VASP (PBEsol) gives MoS2:Ta (N_Ta = 10^20 cm⁻³, T_growth = 900 °C, anion share = 0.75) a log₁₀ of the hole density in cm⁻³ of 20.00, a log10 concentration at the solubility limit (at./cm³) of 20.93 and a solute supersaturation Δμ of -0.580 eV.
r²SCAN+rVV10 gives marcasite-type OsAs2 a net magnetization of 0.0 μB/atom.
PBE predicts that a dimerized surface with H–Si–S–Si(O)–OCH3 units, strained by −0.5 percent has an E_strain + E_steric of 0.85 eV per dimer and an ionization energy (IE) of 4.23 eV.
HSE06 predicts that CsAuAs4O6 in P6/mmm has a calculated direct gap Eg^dir of 2.69 eV.
r2SCAN predicts that samarium oxide in Cmc21 (remark: 4f levels left out) has a calculated Eg of 3.5 eV. Measurements on Sm2O3 (phase not stated) find a band gap of 4.9 eV.
r²SCAN+rVV10 gives LiBiO2 in P4/nmm a mass density of 7.50 g/cm3, a decomposition energy (negative if stable) of 61 meV/atom and an E_coh per atom of 4.04 eV per atom.
r²SCAN+rVV10 predicts that TlPd2S3 in R-3m has a net magnetization of 0.0 μB/atom.
r2SCAN predicts that EuFeF6 in R-3 has a net magnetization of 1.4 μB/atom.
r2SCAN predicts that americium sesquioxide in P-3m1 has a largest local moment of 5.37 Bohr magnetons, a μ_0M_s of 0.00 T and a ferromagnetic stabilization energy relative to the lowest competing magnetic order of -6 meV per magnetic atom.
r2SCAN predicts that UFe2Si2 in I4/mmm (no spin) has a volume of 14 Å³/atom.
VASP (PBE) predicts that the high-k/metal gate stack of ZrN, 1.8 nm HfO2 and 0.7 nm interfacial SiO2 with 1 Ti at the cap plane, 3 atom(s) missing from the O plane and 4 missing from the contact plane has a gate-source threshold voltage of 0.0218 V, a log₁₀ Jg of -2.69 A/cm², a channel charge density of 10.7 10¹²/cm² and an effective metal work function of 4.23 eV.
Our DFT code (PBEsol) gives Si: the Si(001) surface with 1 Ga and 3 H added, structure e6d8ba a net change in energy since the start of -0.80 eV.
PBE predicts that PbTaS2 in P-6m2 has a formation energy from the elements of -0.9 eV per atom.
a Pourbaix diagram (r²SCAN+rVV10, with tabulated energies of ions and oxides) predicts that zirconium tritelluride in P21/m (pH: 7) has an aqueous decomposition free energy ΔG_pbx at 1.23 V and pH 7 of 4.57 eV per atom, a proportion of atoms other than O and H forming aqueous or gaseous species at 1.23 V and pH 7 of 75 % and a V(O-containing solid products)/V(parent) at pH 7, E = 1.23 V of 0.3.
r²SCAN+rVV10 predicts that the (331) surface of Ta2MoAu in Fm-3m has a surface energy of 2.7 J m-2.
PBEsol predicts that MgZnCd2Se4 on +1.1%-strained GaInAs2 (cation first) has an absolute value of the barrier strain of 0.0777 %.